DFT results

1. glaserite-type Rb₃LuP₂O₈: DFT (r2SCAN) (remark: has imaginary modes) highest polar LO phonon frequency 1162 cm-1
2. Re₃Ba₅O₁₅Cl (space group P6₃cm): DFT (r2SCAN) (remark: signs depend on the cell's orientation) piezoelectric strain constant d15 -10.2 pC/N, piezoelectric strain constant d31 3.2 pC/N, piezoelectric strain constant d33 -6.8 pC/N
3. ZnAl2Te2Se2 (space group P1): r2SCAN and r2SCAN+rVV10 highest linear electro-optical (Pockels) coefficient 3.67 pm/V, maximum electro-optic figure of merit n³r 61.3 pm/V, maximum electro-optic figure of merit n³r/ε (ε along the field) 6.65 pm/V
4. RbLuO2 (space group R-3m): DFT (r2SCAN) formation energy from the elements -2.95 eV/atom
5. NiZnCuF₆ (space group P4₂nm): r2SCAN+U and HSE06 highest polar LO phonon frequency 553 cm-1
6. SnScAuS₃ (space group Cmcm), 300 K: DFT (r2SCAN) median phonon mean free path for heat conduction 4.4 nm, median group velocity of heat-carrying phonons 2.0 km s⁻¹, median relaxation time τ of the heat carriers 1.9 ps
7. Zr₃Sr₂O₈ (space group C2/m), hole-type charge carriers: HSE06 with spin–orbit coupling 900 K Seebeck coefficient when doped to 1e+18 carriers per cubic centimeter 841 μV/K, 900 K Seebeck coefficient when doped to 1e+19 carriers per cubic centimeter 643 μV/K, 900 K Seebeck coefficient when doped to 1e+20 carriers per cubic centimeter 445 μV/K, 900 K Seebeck coefficient when doped to 1e+21 carriers per cubic centimeter 251 μV/K
8. anorpiment (As₂S₃) (space group P1̄), 300 K: r2SCAN+rVV10 phonon thermal conductivity 1.4 W/m-K, isotopically pure κph 1.5 W/m-K, lattice thermal conductivity including grain-boundary scattering (100 nm grains) 1.2 W/m-K, lattice component of thermal diffusivity 0.96 mm²/s, volumetric heat capacity at constant volume 1.51 MJ/(m³ K), heat-capacity-weighted anharmonic linewidth-to-frequency ratio in percent 1.6 [experiment: As2S3 (amorphous): thermal conductivity = 0.16 W/(m K) (283 K)]
9. Sr₃Ge₂B₆O₁₆ (space group P1̄), 300 K: DFT (r2SCAN) cutoff frequency for 50% of the phonon heat transport in 100 nm grains 71 cm-1, cutoff frequency for 90% of the phonon heat transport in 100 nm grains 227 cm-1
10. Sc₄N₂Se₃ (space group C2/m): DFT (r2SCAN) rms vibrational amplitude of scandium along a single axis at T = 298 K 0.077 Å, rms vibrational amplitude of nitrogen along a single axis at T = 298 K 0.078 Å, rms vibrational amplitude of selenium along a single axis at T = 298 K 0.091 Å
11. Al₅O₃N₃ (space group Pmm2): DFT (r2SCAN) specific heat cv at 298 K 0.749 J/g·K
12. SrNiOS (space group P4/nmm): DFT (r2SCAN) Sr phonon band center 120 cm-1, Ni phonon band center 185 cm-1, O phonon band center 307 cm-1, S phonon band center 246 cm-1
13. WBaF₇ (space group P2₁/m): r2SCAN+U volume per atom 14.4 A^3/atom
14. MgBi₂S₄ (space group C2/m): r2SCAN with spin–orbit coupling undoped electrical conductivity over relaxation time along the best-conducting direction at 900 K 0.0024 ×10¹⁸ per Ω m s, undoped σ/τ along the second-best conducting axis at 900 K 0.00074 ×10¹⁸ per Ω m s, intrinsic conductivity per relaxation time σ/τ at 900 K along the least conductive axis 0.00052 ×10¹⁸ per Ω m s
15. CdCl2-type CoCl2 (space group R-3m), at 300 K: r2SCAN+U+rVV10 κ-weighted median phonon group velocity for transport along the most conductive direction 2.4 km s⁻¹, median lifetime of phonons carrying heat along the best-conducting direction 5.2 ps
16. cubic vacancy-ordered double perovskite Rb₂TeI₆: r2SCAN+rVV10 (remark: has imaginary modes; without LO-TO splitting) maximum zone-center phonon frequency (no LO-TO splitting) 164 cm-1
17. Zn₂GeSe₄ (space group I4̄2m), 300 K: DFT (r2SCAN) κL along a 5.6 W/m-K, lattice thermal conductivity along [010] 5.6 W/m-K, lattice thermal conductivity κl in the c direction 9.2 W/m-K
18. UB₂O₆ (space group C2/c): r2SCAN+rVV10 and r2SCAN band center of the strongest IR absorption 1399 cm-1, IR intensity of the most intense mode 3688 km/mol, sum of IR intensities 8474 km/mol, highest polar LO phonon frequency 1574 cm-1
19. Bi14Mo5O36 (space group C2): DFT (r2SCAN) highest polar LO phonon frequency 901 cm-1
20. LaCaSrSbO₆ (space group Pc), hole-type charge carriers: HSE06 with spin–orbit coupling (remark: The holes are so heavy that they may hop rather than move in bands, which the calculation assumes) 900 K Seebeck coefficient when doped to 1e+18 carriers per cubic centimeter 852 μV/K, 900 K Seebeck coefficient when doped to 1e+19 carriers per cubic centimeter 654 μV/K, 900 K Seebeck coefficient when doped to 1e+20 carriers per cubic centimeter 456 μV/K, 900 K Seebeck coefficient when doped to 1e+21 carriers per cubic centimeter 258 μV/K
21. NiW₃P₆O₂₄ (space group P1): hybrid DFT (HSE06) high-frequency dielectric constant ε∞ 3.48, index of refraction 1.86, linear birefringence 0.066, reflectivity below the band gap 0.091, electronic polarisability 50.0 Å³ per formula unit
22. Bi₂BaO₆ (space group P3̄1m), electrons as charge carriers: HSE06 with spin–orbit coupling 900 K Seebeck coefficient when doped to 1e+18 carriers per cubic centimeter -543 μV/K, 900 K Seebeck coefficient when doped to 1e+19 carriers per cubic centimeter -346 μV/K, 900 K Seebeck coefficient when doped to 1e+20 carriers per cubic centimeter -165 μV/K
23. Er₄Ba₃O₉ (space group R32): DFT (r2SCAN) volume per atom 16.5 A^3/atom [experiment: Er4Ba3O9 (R3): volume = 16.76 Å³/atom (diffraction)]
24. HgCdTeS (space group R3m), holes: HSE06 with spin–orbit coupling maximum PF/τ at 300 K 4.2 ×10¹⁰ W/(m K² s), maximum PF/τ at 600 K 9.4 ×10¹⁰ W/(m K² s), maximum PF/τ at 900 K 14 ×10¹⁰ W/(m K² s)